First-principles data

At the DFT (PBE) level, InGa2Al3As6 (P31m) (remark: without LO-TO splitting) shows a highest phonon wavenumber at q = 0 (without LO–TO splitting) of 339 cm⁻¹.
According to PET-OMat-S (machine-learned potential), ordered Si0.5Ge0.5 (R-3m) has a V/N of 22.0 Å³/atom.
At the DFT (PBE) level, PdFe2Co (P-6m2) (remark: doubtful) shows an average DOS within approximately ±0.2 eV of the Fermi level of 1.250 states/eV per atom.
According to DFT (PBEsol), AlGaO3 (R3c) has a V/N of 9.1 Å³/atom.
According to r2SCAN meta-GGA, ordered Sn0.2Si0.3Ge0.5 (Imm2) has a longest Si bond length in the first coordination shell of 2.444 Å.
At the DFT (PBEsol) level, BaW6O18 (P6mm) (+3% biaxial strain in the (0001) plane) shows an average DOS within approximately ±0.4 eV of the Fermi level of 0.181 states/eV per atom and an average in-plane stress (tensile positive) of 12.27 GPa.
At the WC level, silver bismuth sulfide (R-3m) (under uniaxial strain of +3.6% in the [11-20] direction) shows a V/N of 21.6 Å³/atom. In experiments on unstrained AgBiS2 (P-3m1), the volume is 22.79 Å³/atom (diffraction).
At the PET-MAD-S 1.6 (machine-learned potential) level, B7N4P3 (R3m) shows a V/N of 8.3 Å³/atom.
According to RPBE, TaNbVN3 (P-6m2) (ordered, space group P-6m2, 0% unlike pairs) (remark: doubtful: it includes the strain energy of another functional's geometry) has a formation energy per atom of -1.14 eV/atom.
At the PET-MAD-S 1.6 (machine-learned potential) level, GaY2BP4 (Pm) shows a V/N of 20.2 Å³/atom.
According to DFT (PBEsol), WZ aluminum arsenide has a VRH shear modulus G of 37.86 GPa, a modulus of elasticity (Hill average) of 96.68 GPa, an elastic stiffness constant C11 of 128.0 GPa, an elastic stiffness constant C12 of 50.60 GPa and an elastic stiffness constant C13 of 36.67 GPa. Measurements on AlAs (F-43m) find a shear modulus of 42.4 GPa and a Young's modulus of 116 GPa.
At the DFT (PBE) level, Ag3Sb (Pm-3m) (remark: doubtful) shows an average electron speed at the Fermi level of 10.66 10⁵ m/s.